DFT results

GGA-PBEsol run on K4CdAs2 (R-3m) finished: volume = 38 Å³/atom; vs expt.: volume 38.42 Å³/atom (diffraction)
LAK run on Hf4PtRh (P4/mmm) finished: density of states within about 0.2 eV of the Fermi level = 0.678 states/eV per atom
PET-OMAD-S (machine-learned potential) run on AlIn2Te2S2 (Cm) finished: energy of formation = -0.5 eV/atom
HSE run on Lu4Pd3PtBi4 (P-43m) finished: longitudinal speed of sound in a polycrystal = 3.569 km/s, transverse speed of sound in a polycrystal = 1.931 km/s, elastic Debye temperature = 222.0 K